PET-OMat-S (machine-learned potential) run on Ga5CoLa in P4/mmm, no. 123 finished: Voigt–Reuss–Hill shear modulus = 53.31 GPa, Young's modulus (Voigt–Reuss–Hill average) = 129.2 GPa, elastic stiffness constant C11 = 150.8 GPa, elastic stiffness constant C12 = 24.76 GPa, elastic stiffness constant C13 = 44.60 GPa, elastic stiffness constant C33 = 144.8 GPa
PBEsol run on AlCu2Hf in P6_3/mmc, no. 194 finished: atomic volume = 15 Å³/atom
PBEsol run on Al2BeTe3Se in P1, no. 1 finished: formation energy per atom = -0.5 eV atom⁻¹
BEEF-vdW run on Al5Ag3 in P-6m2, no. 187 (remark: doubtful) finished: density of states within about 0.2 eV of the Fermi energy = 0.350 states/eV per atom
WC run on Co3YB2 in P6/mmm, no. 191, external pressure of 20 GPa finished: density of states within about 0.2 eV of the Fermi energy = 0.488 states/eV per atom
GFN1-xTB (tight binding) run on 10H-SiC in P3m1, -1% uniaxial strain along [0001] finished: strain energy = 1.520 meV/atom, stress along the uniaxial loading direction (positive for tension) = -4.317 GPa
SevenNet-l3i5 (machine-learned potential) run on GaNi6Nb in P-6m2, no. 187 finished: elastic stiffness constant C44 = 51.73 GPa, Poisson's ratio (Voigt–Reuss–Hill average) = 0.365, longitudinal wave velocity of the polycrystalline aggregate = 5.757 km/s, polycrystalline shear wave velocity = 2.654 km/s, elastic Debye temperature θD = 390.0 K
GW (G0W0 from HSE06) run on Sc3InGa2N6 in P3m1 finished: calculated direct band gap = 2.261 eV
r²SCAN run on Sn4Ga2Pt2SrBa in Amm2, no. 38 (remark: without LO-TO splitting) finished: highest phonon wavenumber at q = 0 (without LO–TO splitting) = 203 cm-1
MACE-MPA-0 (machine-learned potential) run on Mg4As2O in I4/mmm, no. 139 finished: elastic stiffness constant C44 = 43.89 GPa, Poisson's ratio (Voigt–Reuss–Hill average) = 0.274, longitudinal wave velocity of the polycrystalline aggregate = 6.065 km/s, polycrystalline shear wave velocity = 3.384 km/s, elastic Debye temperature θD = 438.5 K
PBEsol run on cubic AlP, -1.5% (111) biaxial strain (remark: without LO-TO splitting) finished: highest phonon wavenumber at q = 0 (without LO–TO splitting) = 446 cm-1 [experiment: unstrained AlP (F-43m): zone-centre TO phonon 54.6 meV (300 K)]
SevenNet-l3i5 (machine-learned potential) run on half-Heusler PdYSb, under biaxial strain of -3.6% in the (001) plane, other dimensions fixed finished: strain energy = 41.02 meV/atom, average in-plane normal stress (+ tensile, − compressive) = -8.249 GPa
MACE-MPA-0 (machine-learned potential) run on FeCr3W2 in Amm2, no. 38 finished: bulk modulus = 246 GPa
HISS run on FeLaO3 in Imma, no. 74 finished: largest local magnetic moment (spin contribution) = 4.244 μ_B [experiment: FeLaO3 (orthorhombic perovskite, Pnma): ordered moment 3.9 μB (for Fe)]
HSE12 run on GaNb in Cmcm, no. 63 finished: density of states within about 0.2 eV of the Fermi energy = 0.171 states/eV per atom, average vF = 5.146 10⁵ m/s
AM05 run on RuSrBa2Se6 in R-3, no. 148 finished: magnetic moment = 0.2 μB/atom
HSE06 run on Ga3InP2As2 in P3m1, no. 156, external pressure of 4 GPa finished: calculated band-gap energy = 1.5 eV
LDA run on A15 AuTa3 finished: atomic volume = 17 Å³/atom [experiment: volume 17.78 Å³/atom (diffraction)]
SevenNet-l3i5 (machine-learned potential) run on ZrSrGe2O7 in C2, no. 5 finished: atomic volume = 14 Å³/atom
sX-LDA run on AlTlPAs in R3m, no. 160 finished: calculated direct band gap = 0.333 eV
rMS-RPBEl run on layered perovskite VSr2O4, under biaxial strain of +3% in the (001) plane, other dimensions fixed finished: magnetic moment = 0.1 μB/atom
SCAN run on GaCoGe in F-43m, no. 216 finished: formation energy per atom = -0.1 eV atom⁻¹
PET-OMAD-S (machine-learned potential) run on InZnAgTi in P4mm, no. 99 finished: bulk modulus = 101 GPa
PET-OMat-S (machine-learned potential) run on BaZn3 in P4/mmm finished: atomic volume = 24 Å³/atom